crystal & symmetry & case & functional & remark & volume [Å³ per atom] & experiment \\
\hline
Ti2AlCu & P4/mmm & - & EAM (force field) & - & 16 & - \\
TiSi4C5 & R3m & - & SevenNet-l3i5 (machine-learned potential) & - & 11 & - \\
ε-FeSi & - & - & SevenNet-0 (machine-learned potential) & - & 11 & - \\
ordered W$_{0.8}$Mo$_{0.2}$N & No. 187 & (0001) biaxial strain, ε = +2% & LAK & - & 11 & - \\
La$_2$RuCuSb$_4$ & No. 115 & (100) biaxial strain, ε = +0.5% & MACE-MPA-0 (machine-learned potential) & - & 26 & - \\
ordered Sn$_{0.5}$Si$_{0.5}$C & No. 25 & - & rev-vdW-DF2 & - & 15 & - \\
In$_4$N$_3$Sb & No. 156 & - & PET-OMat-S (machine-learned potential) & - & 20 & - \\
SnHfO$_3$ & No. 221 & under 12 GPa pressure & PET-OMAD-S (machine-learned potential) & - & 13 & - \\
ordered Mg$_{0.2}$Zn$_{0.8}$O & No. 160 & (0001) biaxial strain, ε = -0.75% & PET-OMAD-S (machine-learned potential) & - & 12 & - \\
Sr$_2$TiSnO$_6$ & No. 87 & - & PET-MAD-S 1.6 (machine-learned potential) & - & 13 & - \\
calcite-type GaBO$_3$ & No. 167 & - & WC & - & 9 & volume 8.53 Å³/atom (100 K, diffraction) \\
Au$_3$PdSn$_4$ & No. 10 & -1% strain applied along the [100] axis & PET-OMat-S (machine-learned potential) & - & 23 & - \\
YHf$_2$Zr & No. 187 & - & LAK & - & 26 & - \\
TaSi & Cmmm & - & optB88-vdW & - & 16 & - \\
ordered CuTe$_{0.5}$Se$_{0.5}$ & No. 187 & - & GGA-PBE & - & 19 & - \\
W$_2$MoCrN$_4$ & No. 164 & - & DFT-LDA & doubtful & 9 & - \\